Simulation summary

Calculations on a neutral Sc-on-Al antisite (site 1 of 2) in Sc3In3Al2N8 [P3m1] (32-atom cell) with GW (G0W0@r2SCAN) yield a calculated maximum bandgap in the neighbourhood of the Fermi energy of 2.824 eV and a calculated HOMO-LUMO energy gap ΔEHL of 2.824 eV.

Calculations on a Sb_Ag center (site 1 of 2) in Ag3PSe4 [Pmn21] (1 in 12) with HSE06 hybrid DFT yield a calculated maximum bandgap in the neighbourhood of the Fermi energy of 1.622 eV and a calculated HOMO-LUMO energy gap ΔEHL of 1.622 eV.

With SCAN+rVV10, we obtain for Sn4GeS4Se6 [P1] a calculated maximum bandgap in the neighbourhood of the Fermi energy of 0.643 eV and a calculated HOMO-LUMO energy gap ΔEHL of 0.643 eV.

With HSE06 hybrid DFT, we obtain for CdZn4S4Se [I-4m2] a calculated maximum bandgap in the neighbourhood of the Fermi energy of 2.700 eV and a calculated HOMO-LUMO energy gap ΔEHL of 2.700 eV.

With HSE06 hybrid DFT, we obtain for a neutral V_Se center (site 1 of 4) in a sheet of Sn3GeS4Se4 (36-atom cell) a calculated maximum bandgap in the neighbourhood of the Fermi energy of 1.147 eV and a calculated HOMO-LUMO energy gap ΔEHL of 1.147 eV.

With HSE06 hybrid DFT, we obtain for a neutral V_C center (site 3 of 3) in GeSi4C5 [C2] (40-atom cell) a calculated maximum bandgap in the neighbourhood of the Fermi energy of 0.891 eV and a calculated HOMO-LUMO energy gap ΔEHL of 0.000 eV.

Calculations on a neutral Hg_Zn center (site 1 of 2) in Hg3Zn2S5 [Cm] (30-atom cell) with HSE06 hybrid DFT yield a calculated maximum bandgap in the neighbourhood of the Fermi energy of 0.818 eV and a calculated HOMO-LUMO energy gap ΔEHL of 0.818 eV.

Calculations on a neutral P_i center in InAl3P2As2 [Pm] (32-atom cell) with mBJ (remark: doubtful) yield a calculated maximum bandgap in the neighbourhood of the Fermi energy of 0.663 eV.

In experiments on undoped Rb2TeI6 (P4/mnc), the optical gap is 1.46 eV (300 K, diffuse reflectance). Calculations on a neutral V_Rb center in tetragonal rubidium hexaiodotellurate (36-atom cell) with HSE06 hybrid DFT yield a calculated maximum bandgap in the neighbourhood of the Fermi energy of 2.070 eV and a calculated HOMO-LUMO energy gap ΔEHL of 0.000 eV.

Measurements on undoped Sc2S3 (Fddd) find a band gap of 2.53 eV (powder, diffuse reflection spectroscopy). Calculations on a Zr_Sc center (site 1 of 3) in scandium sesquisulfide [R-3] (1 in 12) with DSH yield a calculated maximum bandgap in the neighbourhood of the Fermi energy of 1.495 eV, a calculated HOMO-LUMO energy gap ΔEHL of 0.936 eV, a net spin magnetic moment per cell of 1 Bohr magnetons and a largest single-site spin moment (m_max) of 0.431 Bohr magnetons.

Calculations on a P_Te center (site 3 of 3) in Pb6SeTe5 [Pmmm] (1 in 10) with GGA-PBEsol yield a calculated maximum bandgap in the neighbourhood of the Fermi energy of 0.311 eV and a calculated HOMO-LUMO energy gap ΔEHL of 0.000 eV.

When ScVO4 (I41/amd) is measured, the optical gap is 3.49 eV (77 K, lowest band of the luminescence excitation spectrum). Calculations on scheelite-type scandium vanadate with MN15 yield a calculated maximum bandgap in the neighbourhood of the Fermi energy of 6.134 eV and a calculated HOMO-LUMO energy gap ΔEHL of 6.134 eV.